CuGa2O4 (Cmmm) / DFT (r2SCAN) / cell volume per atom: 10 Å3/atom
AlCOSc (R-3m, rhombohedral) / DFT (r2SCAN) / cell volume per atom: 12 Å3/atom [observed: volume = 11.55 Å³/atom (293 K, diffraction)]
YbCdPb (P-62m) / DFT (r2SCAN) / cell volume per atom: 27 Å3/atom
Sr2Nb2O7 (Ima2) / DFT (r2SCAN) / cell volume per atom: 14 Å3/atom [observed: Sr2Nb2O7 (Cmc21): volume = 13.58 Å³/atom (diffraction)]
LiBeB2 (Cmcm) / r2SCAN+rVV10 / cell volume per atom: 8 Å3/atom
YbCdSn (P-62m) / DFT (r2SCAN) / cell volume per atom: 26 Å3/atom
ordered Hf0.5Zr0.5O2 (P21/c, monoclinic) / DFT (r2SCAN) / cell volume per atom: 13 Å3/atom
LiAuS2 (C2/m) / DFT (r2SCAN) / cell volume per atom: 19 Å3/atom